Boltzmann equation in r2SCAN+rVV10 predicts that orthorhombic Sr3In2P4 [Pnnm] has a relative coherence contribution to the lattice thermal conductivity at 300 K (BTE, r2SCAN) of 4.43 %, a lattice thermal conductivity anisotropy ratio κ_max/κ_min at 300 K (BTE, r2SCAN) of 2.22, a lowest directional κ_L at 300 K (r2SCAN, phonon BTE) of 2.11 W/(m·K), a r2SCAN BTE mode-averaged phonon linewidth normalized by frequency at 300 K of 1.62 % and a κ_l,avg (300 K, phonon BTE, r2SCAN) of 2.99 W/(m·K).
PBEsol with the coupling to phonons predicts that cubic LiNiBe4 [F-43m] has a Sommerfeld constant γ of 8.23 mJ/(mol K²).
r²SCAN gives cubic Ba2GdWO6 [Fm-3m] a shear modulus of 72 GPa and an E-modulus of 186 GPa.
r2SCAN, with independent particles gives tetragonal Sc2MgZn3 [P4/mmm] a k (film, λ = 365 nm) of 2.61 and a film n at 365 nm of 2.14.
r2SCAN, from the elastic constants predicts that orthorhombic Ca3In2O6 [Pmc21] has a polycrystalline longitudinal sound velocity of 6.36 km/s, a shear-wave speed in the polycrystal of 3.44 km/s and a Debye temperature θ_D calculated from elastic constants of 479 K.
AMSET without the carriers' screening of phonons (r2SCAN's bands fitted to HSE06's, with spin-orbit coupling) gives orthorhombic CdIn2GeN4 [Pmn21] (temperature: 300, bands: hse06, carriers: holes, doping: 19) an AMSET-predicted Seebeck coefficient α at n_h = 10¹⁹ cm⁻³ and T = 300 K of 348 uV/K, a maximum p-type power factor at 300 K from AMSET of 9.7 μW/(cm K²), a peak thermoelectric power factor (PF) for holes along the most favorable axis calculated with AMSET at 300 K of 11.4 μW/(cm K²), an AMSET peak σS² along the most favorable axis divided by σS² along the least favorable axis at equal p-type doping and 300 K of 1.5 and a figure of merit zT at 300 K and optimal hole doping, using an assumed value of κ_l of 0.22.
r²SCAN predicts that double perovskite LiLa2RuO6 has a volume of 12.3 Å^3/atom. As measured, LiLa2RuO6 (P21/c) has a volume of 12.20 Å³/atom (diffraction).
r²SCAN gives pyrochlore Ca2Ru2O7 an E_f of -1.97 eV per atom.
Boltzmann equation in r2SCAN predicts that rhombohedral Y6IrO12 [R-3] (remark: without scattering by spins) has a lattice thermal conductivity anisotropy ratio κ_max/κ_min at 300 K (BTE, r2SCAN) of 1.28, a lowest directional κ_L at 300 K (r2SCAN, phonon BTE) of 5.01 W/(m·K) and an average lattice thermal conductivity at 300 K (r2SCAN) of 5.47 W/(m·K).
r²SCAN predicts that orthorhombic YPtGa [Pnma] has an E_f of -1.21 eV per atom.
r²SCAN gives Ti3NbMn3 [P-6m2] an incompressibility of 103 GPa.
derived from AMSET without the carriers' screening of phonons (r2SCAN's bands fitted to HSE06's, with spin-orbit coupling), and from the phonons' Boltzmann equation (r2SCAN+rVV10) gives PbGeO3 [R-3] a p-type zT_max at 900 K with κ_lat extrapolated from 300 K of 0.1131.
HSE06 gives MgHg2Cd2Te5 [R3m] a calculated band-gap energy of 0.79 eV.
r²SCAN predicts that Fe4Al3Si [P4/mmm] has a ratio of the second-largest to the largest principal plasma energy of 1, an α_sol (flat surface) of 47 %, a visible light transmittance of a film 10 nm thick of 29 %, a quasi-static Q_LSPR (−ε_1/ε_2) at 633 nm of 0.00, a R(633 nm) of 48 % and a polarization-dependent reflectance difference (633 nm) of 5 points.
HSE06 predicts that monoclinic Li2PdO3 [C2/m] has a calculated smallest valence-to-conduction band separation at the same k-point of 3.39 eV. Experimentally, it has a band gap of 2.29 eV (UV-vis diffuse reflectance).
r²SCAN gives SrCu9Ge4 [I4/mcm] a redness minus yellowness (a* − b*) of -10.8.
r²SCAN gives a (312) slab of tetragonal FeSn2 [I4/mcm] a work function φ of 4.25 eV.
r2SCANh gives triclinic BaZr6O13 [P-1] a volume of 13.9 Å^3/atom.
r²SCAN gives Fe3NiN [Pm-3m] a ratio of the second-largest to the largest principal plasma energy of 1, an α_sol (flat surface) of 47 %, a visible light transmittance of a film 200 nm thick of 0.00 %, a quasi-static Q_LSPR (−ε_1/ε_2) at 555 nm of 0.00, a R(555 nm) of 47 % and a polarization-dependent reflectance difference (555 nm) of 0 points.
r2SCAN+U gives CsBaCoF6 [F-43m] a volume of 16.2 Å^3/atom.
r2SCAN+U gives monoclinic LaMo2O6 [P21] a calculated Kane energy E_P of the lowest direct interband transition of 0.07 eV, a calculated absorption onset relative to the band gap of 0.05 eV, a Δn at 589 nm of 0.323 and a n at 589 nm of 2.05.
r2SCANh predicts that hexagonal HgMoN2 [P63mc] has a mass per unit volume of 11.01 g/cc and a decomposition energy ΔE_d (compound minus competing phases) of 406 meV atom⁻¹.
optB88-vdW gives rhombohedral SnAsTe3 [R3m] a net magnetic moment μ of 0.00 μB per atom.
perturbation theory (r2SCAN) predicts that pyrite-type CdSe2 [Pa-3] has an ε_∞ used in AMSET of 8.8.